We ran r2SCAN on HfN [P-62m] (+1.5% biaxial strain in the (0001) plane) and found that its lattice parameter along the a axis is 5.459 Å, its lattice constant c is 3.004 Å, its density is 12.37 g/cm³, its mean NN distance is 2.210 Å, its minimum first-shell coordination distance d_min of Hf is 2.194 Å and its d_max from Hf to its first coordination shell is 2.242 Å. Experimentally, unstrained HfN (Fm-3m) has a density of 14 g/cm³.

When Au2AlBSe4 [I-4] is calculated with HSE06, the atomic volume is 21.4 Å^3/atom.

We ran LDA on manganese(II) carbodiimide [No. 194] (remark: not the ground state; doubtful: it relaxed to a cell whose proportions differ from the given one's by over 8%) and found that its computed energy gap is 0.00 eV. In the lab, MnCN2 (R-3m) shows a band gap of 3.4 eV (powder, 295 K, N K-edge X-ray emission and absorption).

When Nb5W4 [I4/mmm] is calculated with BLYP, the electronic DOS in a window of about ±0.2 eV centered on the Fermi energy is 0.719 states/eV per atom.

We ran PET-OMAD-S+D3(BJ) (machine-learned potential) on an ultrathin sheet of Pt₃S₂Te₂Se₂ (under an in-plane biaxial strain of +2%) and found that its elastic strain energy is 6.421 meV/atom and its mean in-plane stress (σxx + σyy)/2 (negative in compression) is 1.299 N/m.

When Ge₂N₂O [No. 36] (uniaxial strain ε = +1% along [010]) is calculated with PBE0@PBE, the computed lowest direct band-gap energy E_dir is 5.136 eV.

When Sb₂Ga₃As₅ [No. 44] is calculated with r2SCAN, the hole conductivity effective mass (directional harmonic mean) is 0.350 m₀.

When Mg₂PbZn₂Te₅ [No. 160] is calculated with r2SCAN0, the computed lowest direct band-gap energy E_dir is 2.782 eV.

We ran PBEsol on TiAu₂ [No. 139] (+2.4% [100]/[001] shear strain) and found that its mean NN distance is 2.762 Å, its minimum first-shell coordination distance d_min of Au is 2.762 Å and its d_max from Au to its first coordination shell is 2.833 Å.

When MnRu4Pb3 [I4/mmm] is calculated with PBEsol+DMFT, the maximum long-time d-shell magnetic moment in the paramagnetic phase is 3.779 μB and the max. d-shell μ_inst is 3.915 μB.

We ran r2SCAN on Zr₂CrMnCo₂ [No. 63] (remark: doubtful: it relaxed to a cell whose proportions differ from the given one's by over 8%) and found that its magnetic moment is 1.11 μB per atom.

We ran optB88-vdW on MgSc₂Te₄ [No. 166] and found that its hole conductivity effective mass (directional harmonic mean) is 0.591 m₀.

When ordered Ga₀.₂Al₀.₈P [No. 119] is calculated with DSH, the computed energy gap is 2.50 eV.

We ran r2SCAN on Pt₃Ir₂CuAl₆ [No. 65] and found that its density is 11.95 g/cm³, its mean NN distance is 2.627 Å, its lattice parameter along the a axis is 5.721 Å, its lattice constant b is 17.41 Å, its lattice constant c is 3.336 Å and its average distance from the Ir site to its 14 nearest neighbors is 2.806 Å.

When Pb₃GeO [No. 221] is calculated with PBEsol, the lowest optical phonon frequency at Γ (imaginary shown as negative) is -28.49 cm^-1.

We ran MS-PBEl on Cu₂BiMnSe₄ [No. 121] and found that its magnetic moment is 0.50 μB per atom.